Compound, Space group, Case, Functional, Result, measured
GaInO₄Zn, "R3m, rhombohedral", "tungsten substituting for indium, 1 out of 4", r²SCAN, cell parameter a 3.316 Å; unit-cell edge length c 25.60 Å; average of the 6 shortest interatomic distances from the doping site 2.124 Å; volume change per atom -0.305 %, -
InPd₅Se, "P4/mmm, tetragonal", -, r²SCAN, cell parameter a 4.045 Å; unit-cell edge length c 7.075 Å, "a = 4.027, c = 6.983 Å (powder XRD)"
Mg₅PtRh₄, "P4/mmm, tetragonal", "zinc substituting for platinum, 1 out of 4", r²SCAN, cell parameter a 3.115 Å; unit-cell edge length c 15.39 Å; average of the 8 shortest interatomic distances from the doping site 2.780 Å; volume change per atom 0.491 %, -
Zn4SeTe3, Pmm2, -, HSE06, cell parameter a 4.270 Å; lattice parameter b 8.553 Å; unit-cell edge length c 6.019 Å, -
Nb₂ReSe₈W, "Pmm2, orthorhombic", "tantalum substituting for rhenium, 1 out of 4", r2SCAN+D3(BJ), cell parameter a 3.388 Å; lattice parameter b 12.86 Å; unit-cell edge length c 5.841 Å; average of the 6 shortest interatomic distances from the doping site 2.585 Å; volume change per atom 0.475 %, -
InMgZn, -, "slab model of the (11-20) surface, approximately 9 Å thick", GGA-PBEsol, cell parameter a 3.301 Å; lattice parameter b 7.974 Å; nearest-neighbor distance averaged over all atoms 2.838 Å; vertical distance between the top and bottom atoms 7.807 Å, -
Ca₃OSi, "Imma, orthorhombic", "selenium substituting for silicon, 1 out of 6", r²SCAN, cell parameter a 6.628 Å; lattice parameter b 9.399 Å; unit-cell edge length c 6.656 Å; average of the 12 shortest interatomic distances from the doping site 3.396 Å; volume change per atom -0.058 %, -
Pb₃S₅Zn₂, "Cm, monoclinic", "bromine substituting for sulfur (site 3 of 5), 1 out of 15", GGA-PBEsol, cell parameter a 6.859 Å; lattice parameter b 3.911 Å; unit-cell edge length c 18.10 Å; average of the 3 shortest interatomic distances from the doping site 3.040 Å; volume change per atom 1.101 %, -
CCs₆P₅Pt₃, "P1, triclinic", intermediate pair, r²SCAN, cell parameter a 9.298 Å; lattice parameter b 10.24 Å; unit-cell edge length c 10.27 Å; minimum distance between the two carbon atoms 3.806 Å, -
Al₂NP, "Pmc2₁, orthorhombic", "carbon substituting for nitrogen, 1 out of 16", r²SCAN, cell parameter a 3.433 Å; lattice parameter b 6.106 Å; unit-cell edge length c 5.646 Å; average of the 4 shortest interatomic distances from the doping site 1.948 Å; volume change per atom 0.314 %, -
FrRbO4, C2/m, "Cl substituting for O (site 1 of 2), 1 in 16", r²SCAN, cell parameter a 8.118 Å; lattice parameter b 4.356 Å; unit-cell edge length c 8.593 Å; ⟨d_NN⟩ at the dopant site 1.654 Å; volume change per atom 4.677 %, -
BaTiAs2O8, P-3, "Sn substituting for As, 1 in 6", r²SCAN, cell parameter a 5.185 Å; unit-cell edge length c 7.522 Å; average of the 4 shortest interatomic distances from the doping site 1.943 Å; volume change per atom 1.441 %, -